crystal, symmetry, system, method, remark, result, experiment
Ca4PSbO, I4mm, under biaxial strain of +1.6% in the (001) plane, DFT-PBE, -, average volume per atom 24.8 Å³ per atom, -
Ti2Nb2VN5, R3m, -, DFT (LDA), -, average volume per atom 9.4 Å³ per atom, -
WMo3Ag2Pt2, Pmm2, -, DFT-PBEsol, -, average volume per atom 15.3 Å³ per atom, -
VZrS2Se2, P-3m1, -, DFT-PBE, -, average DOS within approximately ±0.2 eV of the Fermi level 0.422 states/eV per atom; spin polarization near the Fermi level 64.59 %; maximum local spin moment 1.313 μB, -
TiMoN2, P-3m1, -, PET-OMat-S (machine-learned potential), -, average volume per atom 9.9 Å³ per atom, -
MnP-type FeAs, Pnma, +1.2% biaxial strain in the (010) plane, DFT-PBE, -, average volume per atom 13.7 Å³ per atom, unstrained FeAs (Pnma): volume 13.81 Å³/atom (diffraction)
W4S3Se4Te, Cm, +1.6% uniaxial strain parallel to [010], r2SCAN+D3(BJ), -, average volume per atom 20.5 Å³ per atom, -
Mg4HfN4, P-43m, -, r2SCAN+rVV10, -, hole eff. mass (directional harmonic avg.) 1.226 mₑ, -
MgZnO2, P3m1, P3m1 order with 17% unlike pairs, SCAN, doubtful: it includes the strain energy of another functional's geometry, E_form -2.30 eV/atom, -
KPd2As2, P4/mmm, -, PET-OMat-S (machine-learned potential), without LO-TO splitting, highest Γ-point phonon frequency 202 cm^-1, -
HfReSi, P-62m, -, PET-OMat-S (machine-learned potential), -, average volume per atom 15.9 Å³ per atom, -
TiS2, P-3m1, +2.25% uniaxial strain along [11-20], DFT (LDA), -, calculated band-gap energy 0.00 eV, "unstrained TiS2 (CdI2 type, P-3m1): band gap 0.3 eV (single crystal)"
HfGeSiN4, I2_12_12_1, -, HSE06@PBE, -, calculated band-gap energy 4.10 eV, -
Al, Fm-3m, -, EAM (force field), -, longitudinal wave velocity of the polycrystalline aggregate 6.734 km/s; aggregate shear-wave velocity VS 3.434 km/s; elastic Debye temperature θD 451.0 K, "longitudinal speed of sound 6.42 km/s (approximate), transverse speed of sound 3.13 km/s (polycrystal, commercial purity foil, ultrasonic velocity), Debye temperature 390 K (fcc, 298 K)"
sodium manganese dioxide (NaMnO2), P-1, +1% uniaxial strain parallel to [001], PET-OMat-S (machine-learned potential), -, strain energy per atom 0.525 meV per atom; axial stress under uniaxial loading (tensile positive) 1.442 GPa, -
NaLiTaNbO6, R3, -, PW91, -, calculated band-gap energy 3.09 eV, -